optB86b-vdW gives the (010) facet of NiSi2P3 (Imm2) (11.1 Å thick film) a D(E) averaged from about 0.2 eV below to about 0.2 eV above EF of 0.434 states/eV per atom.
DFT (PBE) gives Ga5AlP6 (Cm) a ΔHf of -0.46 eV/atom.
DFT (PBE) gives the (110) facet of TiN (titanium(III) nitride) (10.4 Å thick film) a D(E) averaged from about 0.2 eV below to about 0.2 eV above EF of 0.458 states/eV per atom.
DFT (r2SCAN) predicts that the (11-20) surface of wurtzite MgTe (P63mc) (16.0 Å film) has an ionization energy of 6.19 eV.
MACE-MPA-0 (machine-learned potential) predicts that the (10-10) facet of h-zirconium ruthenium phosphide (16.7 Å thick film) has an E_surf of 1.99 J m-2.
DFT (LDA) predicts that the Zr_Ta defect (site 2 of 2) in Ta3Nb3Sn2 (Pmm2) (doped with 8.33% zirconium) (remark: doubtful) has a D(E) averaged from about 0.4 eV below to about 0.4 eV above EF of 1.005 states/eV per atom.
HSE06@PBE gives PbGeCl6 (P312) a theoretical energy gap of 3.03 eV.
DFT (PBEsol) gives a neutral Se vacancy (next to 3 Cr and 1 In) in AgInCr4Se8 (F-43m) (28-atom cell) a mean outward displacement of first-shell atoms from the defect site of -0.152 angstrom and a largest displacement magnitude among host-lattice atoms of 0.809 angstrom.
DFT (r2SCAN) predicts that the In_Sn defect (site 1 of 2) in MgCdSn2O6 (R3) (substituted fraction x = 1/8) has a lattice constant a of 5.398 angstrom, a cell length c of 14.43 angstrom, an average bond length at the dopant site (6 nearest neighbors) of 2.171 angstrom and a change in cell volume per atom of 0.497 %.
PBE+D3(BJ) predicts that an ultrathin sheet of BiSbS3 (Cm) (1L) has a hole effective mass (harmonic mean over directions) of 1.438 mₑ.
DFT (PBEsol) predicts that the (10-10) facet of ZnTe (zinc telluride) (P6_3mc) (11.1 Å thick film) has an EA of 3.82 eV. Measurements on ZnTe (F-43m) find an electron affinity of 3.5 eV (300 K).
PBE+D3(BJ) predicts that the (0001) facet of β-trisilicon tetranitride (7.3 Å thick film) (remark: doubtful: it includes the strain energy of another functional's geometry) has an E_surf of 3.08 J m-2. As measured, Si3N4 (phase not stated) has a mean surface energy of 1.8 J/m² (powder, clean, not oxidised).
DFT (r2SCAN) predicts that the (010) facet of CoNiCu (Imm2) (8.8 Å thick film) has a magnetic moment per atom of 0.85 μB/atom.
PBE+D3 predicts that the Al_Ge defect in cristobalite-type germanium(IV) oxide (P4_12_12) (substituted fraction x = 1/8) has a theoretical maximum gap around the Fermi energy of 3.498 eV and a theoretical gap between the highest occupied and lowest unoccupied levels of 0.117 eV. In the lab, undoped GeO2 (rutile, P42/mnm) shows a band gap of 4.6 eV (single crystal, spectroscopic ellipsometry).
DFT (LDA) predicts that an ultrathin sheet of CdI2-type platinum(IV) selenide (2-layer) has an ionization energy of 5.03 eV.
DFT (PBE) predicts that the (111) surface of Pd3Li (Pm-3m) (6.7 Å film) has an E_surf of 1.16 J m-2.